Calculated properties

Q: What does SevenNet-l3i5 (machine-learned potential) give for tetragonal PtNi₃Ge₂Si₂ (P4mm, #99)?
A: The C11 is 136.1 GPa, the C12 is 143.8 GPa, the C13 is 138.6 GPa, the C33 is 304.5 GPa and the C44 is 39.10 GPa.

Task: estimate the GGA-PBEsol result for CsCl-type AuZn (under 10 GPa pressure).
Answer: average volume per atom 14.4 Å^3/atom
Measurements on AuZn (Pm-3m) at ambient pressure find a volume of 15.48 Å³/atom (diffraction).

Q: What does RPBE give for trigonal BaSr₂O₃ (P-3m1, #164)?
A: The softest optical mode frequency at q = 0 (negative if unstable) is 65.25 cm^-1.

Task: estimate the DFT-LDA result for cubic FeCo₃ (Pm-3m, #221) (remark: doubtful).
Answer: average v_F 2.623 10⁵ m/s

Q: What does GFN1-xTB (tight binding) give for Ga5AlP5As (Cm) (-0.5% biaxial strain in the (001) plane)?
A: The average volume per atom is 23.5 Å^3/atom.

Task: estimate the AM05 result for a 2D sheet of MnCrS₂Br₂ (with the lattice vectors of CoCrS₂Br₂).
Answer: WF 4.86 eV

Q: What does GGA-PBEsol give for 4H-BaSrMn₂O₆ (+2% isotropic strain within the (0001) plane) (remark: not the ground state)?
A: The lattice strain Δd/d_0 of the (0001) planes is -0.987 %.

Task: estimate the GGA-PBEsol result for cubic Ba₄Bi₃ (I-43d, #220) (+0.75% isotropic strain within the (111) plane) (remark: doubtful).
Answer: DOS near E_F (about ±0.4 eV) 0.618 states/eV per atom

Q: What does GGA-PBE give for rhombohedral ScBi₂FeO₆ (R3, #146) (+3% equibiaxial strain in (0001), other strain components zero)?
A: The magnetic moment per atom is 0.50 μB per atom.

Task: estimate the GGA-PBE result for hexagonal LuFe₆Sn₆ (P6/mmm, #191).
Answer: magnetic moment per atom 0.00 μB per atom

Q: What does PW91 give for Cd3Zn2O5 (R-3m) (-1% uniaxial strain along [0001]) (remark: doubtful)?
A: The DOS near E_F (about ±0.2 eV) is 0.020 states/eV per atom.

Task: estimate the GGA-PBE result for cubic spinel CdIn₂O₄.
Answer: softest optical mode frequency at q = 0 (negative if unstable) 83.05 cm^-1

Q: What does GGA-PBEsol give for NaLaO2 (R-3m)?
A: The calculated minimum direct energy gap is 4.355 eV.

Task: estimate the PBE+U result for orthorhombic CdMnHf₂O₆ (Pmc2₁, #26).
Answer: maximum local spin moment 4.620 μ_B

Task: estimate the r2SCAN meta-GGA result for orthorhombic CoNiGe₂ (Pmn2₁, #31).
Answer: unit-cell parameter a 3.381 Å, lattice parameter b 5.222 Å, unit-cell edge length c 5.914 Å, mass per unit volume 8.361 g/cm³, mean NN distance 2.317 Å and shortest center-to-vertex distance in the Co coordination polyhedron 2.330 Å

Q: What does GFN1-xTB (tight binding) give for trigonal Ge₃Si (P3m1, #156) (-2.25% isotropic strain within the (0001) plane)?
A: The elastic strain energy is 12.43 meV atom⁻¹ and the mean in-plane stress σ_∥ (positive = tensile) is -3.808 GPa.

Task: estimate the GGA-PBE result for cubic SrRuO₃ (Pm-3m, #221) (under 2.5 GPa pressure).
Answer: average volume per atom 12.5 Å^3/atom
In the lab, SrRuO3 (Pnma) at ambient pressure shows a volume of 12.08 Å³/atom (diffraction).

Q: What does vdW-DF2 give for hexagonal TiPBr (P-6m2, #187) (-1.5% isotropic strain within the (0001) plane)?
A: The calculated band gap E_g is 0.24 eV.

Task: estimate the SCAN result for rutile NbO2 (P42/mnm) (at 6 GPa).
Answer: calculated band gap E_g 0.00 eV
Experiment gives NbO2 (I41/a) at ambient pressure a band gap of 0.88 eV.

Q: What does GGA-PBEsol give for orthorhombic MnPtPdNi (Pmmm, #47)?
A: The average volume per atom is 13.2 Å^3/atom.

Task: estimate the GGA-PBEsol result for orthorhombic Ta₃MoO₈ (Immm, #71) (under 20 GPa pressure) (remark: doubtful).
Answer: maximum local spin moment 0.534 μ_B

Task: estimate the GGA-PBE result for Ti₂InC MAX phase ([11-20] axis strained by +2.25%, remaining dimensions unchanged).
Answer: calculated band gap E_g 0.00 eV
Experimentally, unstrained Ti2InC (P63/mmc) has a band gap of 0 eV (a metal, no gap).

Task: estimate the r2SCAN meta-GGA result for SnSi3Ge4 (Pmm2) (remark: without LO-TO splitting).
Answer: top zone-centre optical mode 408 cm^-1

Q: What does r2SCAN meta-GGA give for NbN (I41md)?
A: The bulk elastic modulus is 331 GPa.
When NbN (hexagonal epsilon-NbN, P63/mmc) is measured, the bulk modulus is 373.3 GPa (ceramic, 300 K, ultrasonic interferometry).

Task: estimate the GGA-PBE result for orthorhombic Na₂CsS₃ (Amm2, #38).
Answer: formation energy from the elements -0.80 eV per atom

Q: What does GGA-PBEsol give for rhombohedral LiSbO₃ (R-3, #148)?
A: The mass per unit volume is 5.154 g/cm³, the mean NN distance is 2.004 Å, the unit-cell parameter a is 5.225 Å, the unit-cell edge length c is 14.45 Å and the mean Li-site bond distance (CN = 6) is 2.241 Å.
When it is measured, c = 14.57 Å (powder).

Task: estimate the GGA-PBEsol result for cubic RuCu (Pm-3m, #221) (with the lattice vectors of NiCu) (remark: without LO-TO splitting).
Answer: top zone-centre optical mode 339 cm^-1

Task: estimate the GGA-PBEsol result for orthorhombic KTlAl₂F₈ (Cmmm, #65) (+2% equibiaxial strain in (001), other strain components zero).
Answer: CBM effective mass 0.77 m_e

Task: estimate the SevenNet-0+D3(BJ) (machine-learned potential) result for tetragonal ZrGeSi₂O₈ (I-4, #82) (-0.75% isotropic strain within the (001) plane).
Answer: average volume per atom 9.3 Å^3/atom

Task: estimate the SevenNet-0 (machine-learned potential) result for monoclinic LiNbO₃ (C2/m, #12).
Answer: relative energy vs. the R-3c polymorph 25.37 meV atom⁻¹

Q: What does GGA-PBE give for tetragonal LiZnPS₄ (I-4, #82) (under 1 GPa pressure)?
A: The ε_s is 7.8.

Task: estimate the MACE-MPA-0 (machine-learned potential) result for orthorhombic Pt₁₀AuAlP₂ (Pmmm, #47) (+0.75% isotropic strain within the (001) plane).
Answer: average volume per atom 15.6 Å^3/atom